Computed values

Formula  Symmetry  Case  observed  Functional  Result
NiRu  #123  -  -  PBEsol  volumetric mass density 11.14 g cm⁻³; ⟨dNN⟩ 2.559 Å; unit-cell edge length a 2.559 Å; c lattice constant 3.636 Å; mean distance d_avg of the 12 nearest atoms from the Ru site 2.563 Å
BaAlGeH  P3m1  at 4 GPa  BaAlGeH (P3m1) at ambient pressure: volume = 21.32 Å³/atom (300 K, diffraction)  MS2  volume per atom 19.8 Å3/atom